Simulation summary

Crystal & Space group & System & Functional & Theoretical E$_g$ (direct) [eV] & experiment \\
\hline
(0 0 1) scheelite ZrGeO$_4$ surface & - & 10.7-Å-thick slab & optB88-vdW & 3.531 & - \\
γ-GaSe & R3m & sheet, 3 layers & GLLB-SC & 2.332 & GaSe (R3m): band gap = 3.0 eV (film, doped, 2 layers, 77 K, Scanning tunnelling spectroscopy) \\
ordered Bi$_2$Se$_{2.5}$Te$_{0.5}$ & #12 & - & HSE06@PBE & 0.611 & - \\
(1 0 0) Mg$_5$CdO$_6$ surface & #12 & 9.2-Å-thick slab & DFT-LDA & 0.885 & - \\
BiPTa$_2$O$_4$S$_4$ & #8 & nanosheet, 1 ML & PBE+D3(BJ) & 2.482 & - \\
MoSTe & #8 & - & PBE0@PBE & 2.138 & - \\
(0001) alpha-quartz SiO$_2$ surface & #154 & 5.5-Å-thick slab & r²SCAN & 4.146 & bulk SiO2 (P42/mnm): optical gap = 8.75 eV (single crystal, 290 K, optical absorption threshold) \\
(1 0 0) Ga$_2$AlP$_2$As surface & #119 & 3.9-Å-thick slab & HSE06@PBE & 2.584 & - \\